Computed values

DFT (PBEsol) gives NiIrSi4 in R-3m a calculated density of 7.087 g cm⁻³, a mean nearest-neighbour (NN) spacing of 2.363 Å, a cell parameter a of 3.919 Å, a unit-cell edge length c of 19.20 Å and a mean Ir-site bond distance (CN = 8) of 2.432 Å.

DFT (PBEsol) predicts that ordered LiTa0.5Nb0.5PF in P-6m2 has a calculated density of 6.067 g cm⁻³, a mean nearest-neighbour (NN) spacing of 2.244 Å, a cell parameter a of 2.887 Å, a unit-cell edge length c of 44.10 Å and a mean F-site bond distance (CN = 6) of 2.336 Å.

DFT (PBEsol) gives KLaSnRuO6 in F-43m a calculated density of 6.502 g cm⁻³, a mean nearest-neighbour (NN) spacing of 2.138 Å, a cell parameter a of 7.960 Å and a mean Sn-site bond distance (CN = 6) of 2.019 Å.

DFT (PBEsol) gives InScAl2N4 in Pm a calculated density of 4.481 g cm⁻³, a mean nearest-neighbour (NN) spacing of 1.947 Å, a cell parameter a of 5.242 Å, a b-axis length of 3.295 Å, a unit-cell edge length c of 5.787 Å and a lattice parameter β (conventional cell) of 90.18 degrees.

DFT (PBE) gives Nb2ZrN3 in Immm a calculated density of 7.851 g cm⁻³, a mean nearest-neighbour (NN) spacing of 2.211 Å, a cell parameter a of 3.144 Å, a b-axis length of 4.470 Å, a unit-cell edge length c of 9.606 Å and a mean Zr-site bond distance (CN = 6) of 2.228 Å.

DFT (PBE) predicts that HfSnO4 in P-4m2 has a calculated density of 8.585 g cm⁻³, a mean nearest-neighbour (NN) spacing of 2.054 Å, a cell parameter a of 3.598 Å, a unit-cell edge length c of 5.396 Å and a mean Sn-site bond distance (CN = 4) of 2.060 Å.

DFT (PBE) predicts that wurtzstannite SnZnCu2S4 has a calculated density of 4.459 g cm⁻³, a mean nearest-neighbour (NN) spacing of 2.339 Å, a cell parameter a of 7.693 Å, a b-axis length of 6.686 Å, a unit-cell edge length c of 6.363 Å and a minimum nearest-neighbour distance for Sn of 2.459 Å. As measured, SnZnCu2S4 (tetragonal) has a density of 4.55 g/cm³ (calculated from X-ray cell).

DFT (PBEsol) gives SnHf2Sr3O9 in P-3m1 a calculated density of 7.173 g cm⁻³, a mean nearest-neighbour (NN) spacing of 2.210 Å, a cell parameter a of 5.775 Å, a unit-cell edge length c of 7.073 Å and a mean Sr-site bond distance (CN = 3) of 2.886 Å.

DFT (PBE) gives CuSbTe2 in R3m a calculated density of 5.600 g cm⁻³, a mean nearest-neighbour (NN) spacing of 2.713 Å and an average distance from the Te site to its first coordination shell of 2.605 Å.

DFT (LDA) gives Ti2BiNaO6 in R3 (at a pressure of 4 GPa) a calculated density of 6.421 g cm⁻³, a mean nearest-neighbour (NN) spacing of 1.959 Å and a minimum nearest-neighbour distance for Bi of 2.346 Å. As measured, Na0.5Bi0.5TiO3 (alloy, rhombohedral perovskite, R3c) at ambient pressure has a density of 6.01 g/cm³ (ceramic, X-ray density, powder XRD Rietveld).

DFT (PBEsol) gives cubic SrF2 in Fm-3m (biaxially strained by +1.2% in the (110) plane) a calculated density of 4.290 g cm⁻³, a mean nearest-neighbour (NN) spacing of 2.497 Å, a d_min(F–first shell) of 2.497 Å, a distance from fluorine to the furthest atom in its first coordination sphere of 2.521 Å and a strain along the (110) plane normal of -1.027 %. In experiments on unstrained SrF2 (Fm-3m), the density is 4.24 g/cm³ (293 K).

DFT (PBEsol) predicts that CdAlInO4 in R3m has a calculated density of 6.148 g cm⁻³, a mean nearest-neighbour (NN) spacing of 1.997 Å, a cell parameter a of 3.321 Å, a unit-cell edge length c of 27.00 Å and a mean Cd-site bond distance (CN = 4) of 2.155 Å.

DFT (PBE) gives Os2LuSi2 in I4/mmm a calculated density of 12.27 g cm⁻³, a mean nearest-neighbour (NN) spacing of 2.549 Å, a cell parameter a of 4.156 Å, a unit-cell edge length c of 9.583 Å and a mean Lu-site bond distance (CN = 18) of 3.220 Å. Measurements on it find a = 4.12, c = 9.573 Å.

PBE+D3(BJ) predicts that PtSnS4 in P2/m has a calculated density of 6.105 g cm⁻³, a mean nearest-neighbour (NN) spacing of 2.428 Å, a cell parameter a of 5.301 Å, a b-axis length of 3.628 Å, a unit-cell edge length c of 6.251 Å and a lattice parameter β (conventional cell) of 90.77 degrees.

DFT (PBE) gives Ni3IrSi4 in R3 a calculated density of 8.259 g cm⁻³, a mean nearest-neighbour (NN) spacing of 2.386 Å, a cell parameter a of 6.497 Å, a unit-cell edge length c of 7.930 Å and a mean Ir-site bond distance (CN = 13) of 2.655 Å.

DFT (PBEsol) gives chalcopyrite MgSiP2 a calculated density of 2.292 g cm⁻³, a mean nearest-neighbour (NN) spacing of 2.322 Å, a cell parameter a of 5.735 Å, a unit-cell edge length c of 10.07 Å and a mean P-site bond distance (CN = 2) of 2.248 Å. Experiment gives MgSiP2 (I-42d) a density of 2.296 g/cm³ (chalcopyrite, X-ray) and a = 5.718 Å (chalcopyrite, 298 K).

DFT (r2SCAN) gives HfIn2CdO6 in P-6m2 a calculated density of 7.390 g cm⁻³, a mean nearest-neighbour (NN) spacing of 2.071 Å, a cell parameter a of 3.540 Å, a unit-cell edge length c of 12.77 Å and a mean Hf-site bond distance (CN = 5) of 2.026 Å.

DFT (PBEsol) gives Au2HfLi in Fm-3m (at a pressure of 2 GPa) a calculated density of 14.40 g cm⁻³, a mean nearest-neighbour (NN) spacing of 2.789 Å and a mean Hf-site bond distance (CN = 8) of 2.789 Å.

rev-vdW-DF2 gives Ge4SnSeTe4 in P4mm a calculated density of 5.804 g cm⁻³, a mean nearest-neighbour (NN) spacing of 2.866 Å, a cell parameter a of 3.733 Å, a unit-cell edge length c of 20.51 Å and a mean Ge-site bond distance (CN = 4) of 2.832 Å.

DFT (r2SCAN) predicts that Au3Ca in I4/mmm has a calculated density of 13.21 g cm⁻³, a mean nearest-neighbour (NN) spacing of 3.012 Å, a cell parameter a of 4.375 Å, a unit-cell edge length c of 8.284 Å and a mean Au-site bond distance (CN = 12) of 3.039 Å.

DFT (PBEsol) predicts that Cr3Ge in Pm-3m has a calculated density of 7.992 g cm⁻³, a mean nearest-neighbour (NN) spacing of 2.561 Å, a cell parameter a of 3.622 Å and a mean Cr-site bond distance (CN = 12) of 2.561 Å. As measured, Cr3Ge (cubic, Pm-3n) has a density of 7.28 g/cm³.

PBE+D3(BJ) predicts that SnTiTe4 in P3m1 has a calculated density of 6.580 g cm⁻³, a mean nearest-neighbour (NN) spacing of 2.857 Å, a cell parameter a of 3.926 Å, a unit-cell edge length c of 12.80 Å and a mean Te-site bond distance (CN = 3) of 2.859 Å.

DFT (PBE) predicts that PbHfO3 in P4mm has a calculated density of 9.807 g cm⁻³, a mean nearest-neighbour (NN) spacing of 2.161 Å, a cell parameter a of 4.163 Å, a unit-cell edge length c of 4.238 Å and a minimum nearest-neighbour distance for Pb of 2.593 Å.

DFT (PBEsol) gives ordered K0.5Li0.5HS in P-4m2 a calculated density of 1.612 g cm⁻³, a mean nearest-neighbour (NN) spacing of 1.886 Å, a cell parameter a of 5.519 Å, a unit-cell edge length c of 3.794 Å and an average distance from the S site to its first coordination shell of 1.361 Å.

DFT (PBE) predicts that H2GeMoO6 in R-3 has a calculated density of 5.378 g cm⁻³, a mean nearest-neighbour (NN) spacing of 1.549 Å, a cell parameter a of 4.564 Å, a unit-cell edge length c of 13.69 Å and a mean Ge-site bond distance (CN = 6) of 1.931 Å.

DFT (PBE) predicts that CdAuPr in P63/mmc has a calculated density of 10.23 g cm⁻³, a mean nearest-neighbour (NN) spacing of 3.009 Å, a cell parameter a of 4.930 Å, a unit-cell edge length c of 6.945 Å and a mean Cd-site bond distance (CN = 3) of 2.846 Å.

PBE+D3(BJ) predicts that SbNbBi2Br2 in P-6m2 has a calculated density of 8.477 g cm⁻³, a mean nearest-neighbour (NN) spacing of 3.008 Å, a cell parameter a of 3.430 Å and a mean Br-site bond distance (CN = 3) of 2.995 Å.

DFT (PBEsol) gives ordered Ca0.5Ba0.5O2 in P21/c a calculated density of 4.527 g cm⁻³, a mean nearest-neighbour (NN) spacing of 1.797 Å, a cell parameter a of 5.617 Å, a b-axis length of 5.197 Å, a unit-cell edge length c of 6.071 Å and a lattice parameter β (conventional cell) of 92.20 degrees.

DFT (PBEsol) gives Al4YN5 in R-3m a calculated density of 4.686 g cm⁻³, a mean nearest-neighbour (NN) spacing of 2.090 Å, a cell parameter a of 2.990 Å, a unit-cell edge length c of 36.64 Å and a mean Al-site bond distance (CN = 6) of 2.074 Å.

DFT (PBEsol) predicts that Ge3Hf3N8 in Pm has a calculated density of 7.128 g cm⁻³, a mean nearest-neighbour (NN) spacing of 1.902 Å, a cell parameter a of 8.274 Å, a b-axis length of 3.255 Å, a unit-cell edge length c of 8.315 Å and a lattice parameter β (conventional cell) of 115.8 degrees.

DFT (r2SCAN) predicts that fluorite IrO2 in Fm-3m has a calculated density of 12.56 g cm⁻³, a mean nearest-neighbour (NN) spacing of 2.127 Å, a cell parameter a of 4.913 Å and a minimum nearest-neighbour distance for Ir of 2.127 Å. In the lab, IrO2 (tetragonal, P42/mnm) shows a density of 11.66 g/cm³.

PBE+D3(BJ) predicts that ScB7P8 in Imm2 has a calculated density of 2.688 g cm⁻³, a mean nearest-neighbour (NN) spacing of 1.939 Å, a cell parameter a of 3.285 Å, a b-axis length of 23.07 Å, a unit-cell edge length c of 6.007 Å and a mean Sc-site bond distance (CN = 3) of 2.224 Å.